MgZnO₂ [C2/m] (+2% uniaxial strain parallel to [001]) was studied in MACE-MPA-0 (machine-learned potential), where its average volume per atom equals 10.0 Å³/atom.

YNiC₂ [Amm2] (biaxial ε∥ = -3%, (001) plane) was studied in LDA, where its average volume per atom equals 11.1 Å³/atom.

In₂SbAs [P-4m2] (biaxial ε∥ = +3%, (001) plane) was studied in LDA, where its average volume per atom equals 31.4 Å³/atom.

Within RPBE, Pt2GeSi [Pmn21] is found to have an average volume per atom of 16.4 Å³/atom.

TaVS₅ [I4mm] was studied in PBEsol, where its average volume per atom equals 30.9 Å³/atom.

Li₂GeMoO₆ [R-3] (pressurized to 6 GPa) was studied in PBEsol, where its average volume per atom equals 9.2 Å³/atom.

cubic Laves phase Au₂Na was studied in PBE, where its average volume per atom equals 20.8 Å³/atom. Experimentally, it has a volume of 20.16 Å³/atom (diffraction).

Hf3GeO8 [Pm-3m] was studied in PBE+U, where its average volume per atom equals 10.6 Å³/atom.

SrAl2Si2 [P-3m1] was studied in PBEsol, where its average volume per atom equals 22.2 Å³/atom.

Within PBEsol, AuNi₃Ag₂Sn₂ [Pmm2] (remark: doubtful: it relaxed to a cell whose proportions differ from the given one's by over 8%) is found to have an average volume per atom of 15.1 Å³/atom.

Within PET-OMat-S (machine-learned potential), RuRhCo₂ [Cmmm] is found to have an average volume per atom of 12.3 Å³/atom.

Mo₂Si₅C₇ [R3m] (pressurized to 2 GPa) was studied in SevenNet-l3i5 (machine-learned potential), where its average volume per atom equals 11.1 Å³/atom.

Within PBE, PtPdSi₄ [R-3m] is found to have an average volume per atom of 15.6 Å³/atom.

Within LDA, ZrTiN₂ [P3m1] is found to have an average volume per atom of 10.3 Å³/atom.

Within PBE, ilmenite ZnSnO₃ (biaxial ε∥ = +3%, (0001) plane) is found to have an average volume per atom of 12.3 Å³/atom.

MnFe₂Ni [P3m1] was studied in SevenNet-0 (machine-learned potential), where its average volume per atom equals 10.7 Å³/atom.